DFT-HSE06 gives LaPtAl3 (space group I4mm) an atomic volume of 20 A^3/atom.
DFT-PBEsol gives CaCdMgSi2 (space group I-4m2) an atomic volume of 21 A^3/atom.
GFN1-xTB (tight binding) gives 15R-SiC an atomic volume of 11 A^3/atom. Experiment gives SiC (P3m1) a volume of 10.34 Å³/atom (diffraction).
DFT-PBEsol gives TaLi<sub>3</sub>Se<sub>2</sub>Te<sub>2</sub> (space group Cmm2, orthorhombic) an atomic volume of 32 A^3/atom.
DFT-r2SCAN gives ordered LaIn<sub>0.5</sub>Ga<sub>1.5</sub>Al<sub>2</sub> (space group Amm2, orthorhombic) (-0.8% [001] uniaxial strain) an atomic volume of 21 A^3/atom.
DFT (LDA) predicts that NaBaP (space group P4/nmm) has an atomic volume of 27 A^3/atom. When NaBaP (P-62m) is measured, the volume is 28.37 Å³/atom (diffraction).
SevenNet-0 (machine-learned potential) gives ZnCd<sub>2</sub>PbSe<sub>4</sub> (space group Pm, monoclinic) an atomic volume of 30 A^3/atom.
rev-vdW-DF2 gives V<sub>2</sub>TiSb (space group P4<sub>2</sub>/mmc, tetragonal) an atomic volume of 16 A^3/atom.
DFT-HSE06 gives PbSbO<sub>2</sub>F (space group P2<sub>1</sub>/m, monoclinic) an atomic volume of 19 A^3/atom.
r2SCAN+D3(BJ)-ATM gives Sc<sub>2</sub>O (space group P6<sub>3</sub>mc, hexagonal) an atomic volume of 15 A^3/atom.
DFT-r2SCAN predicts that antiperovskite Na<sub>3</sub>TeH has an atomic volume of 21 A^3/atom.
MEAM (force field) predicts that L12 PtFe<sub>3</sub> (space group Pm-3m, cubic) has an atomic volume of 13 A^3/atom. In experiments on it, the volume is 14.49 Å³/atom (diffraction).
HISS predicts that LaYSn2 (space group P4/mmm) has an atomic volume of 29 A^3/atom.
MACE-MPA-0 (machine-learned potential) gives AgLaOSe (space group P4/nmm, tetragonal) an atomic volume of 20 A^3/atom.
DFT-r2SCAN predicts that T′-phase CuLa<sub>2</sub>O<sub>4</sub> has an atomic volume of 14 A^3/atom. In the lab, CuLa2O4 (Cmce) shows a volume of 13.58 Å³/atom (diffraction).
SevenNet-0 (machine-learned potential) gives Mg<sub>3</sub>GeS<sub>4</sub> (space group I-42m, tetragonal) an atomic volume of 24 A^3/atom.
AM05 predicts that GaPd<sub>6</sub>Y (space group P4/mmm, tetragonal) has an atomic volume of 16 A^3/atom.
DFT-r2SCAN predicts that Fr2Mn2BrCl5 (space group Amm2) (+1.6% uniaxial strain along [100]) (remark: not the ground state) has an atomic volume of 31 A^3/atom.
DFT-HSE06 predicts that ordered Mo<sub>0.75</sub>W<sub>0.25</sub>O<sub>3</sub> (space group P1, triclinic) has an atomic volume of 14 A^3/atom.
vdW-DF-cx predicts that ferroelectric TaLiO<sub>3</sub> has an atomic volume of 11 A^3/atom. When TaLiO3 (R3c) is measured, the volume is 10.57 Å³/atom (293 K, diffraction).
DFT (LDA) gives SnZr<sub>2</sub> (space group I4/mmm, tetragonal) an atomic volume of 21 A^3/atom.
HISS gives La2PdCuGe2 (space group P-6m2) (+2.4% uniaxial strain along [1-100]) an atomic volume of 23 A^3/atom.
DFT-PBEsol gives Mg<sub>5</sub>CaSe<sub>6</sub> (space group Cm, monoclinic) an atomic volume of 27 A^3/atom.
DFT-PBEsol predicts that Pb3Sn2S2Se3 (space group R3m) (-1% biaxial strain in the (11-20) plane) has an atomic volume of 26 A^3/atom.
PET-OMat-S (machine-learned potential) gives ZrTi3N2 (space group Imma) an atomic volume of 13 A^3/atom.
PET-OMAD-S (machine-learned potential) predicts that Mo<sub>5</sub>W (space group Cmmm, orthorhombic) has an atomic volume of 15 A^3/atom.
rVV10 gives NbTiS<sub>3</sub>Se (space group Cm, monoclinic) an atomic volume of 20 A^3/atom.
r2SCAN+D3(BJ)-ATM predicts that delafossite CuYO<sub>2</sub> (space group R-3m, rhombohedral) has an atomic volume of 15 A^3/atom.
PBE0+SOC predicts that ZrSrP<sub>2</sub>O<sub>8</sub> (space group C2/m, monoclinic) has an atomic volume of 14 A^3/atom.
vdW-DF3-opt2 predicts that Mg4Te3S (space group P-43m) has an atomic volume of 31 A^3/atom.
PET-MAD-S 1.6 (machine-learned potential) predicts that GaTlCl<sub>6</sub> (space group R-3, rhombohedral) has an atomic volume of 23 A^3/atom.
vdW-DF3-opt2 gives Ag<sub>2</sub>Ba<sub>2</sub>S<sub>2</sub>Se (space group C2/m, monoclinic) an atomic volume of 28 A^3/atom.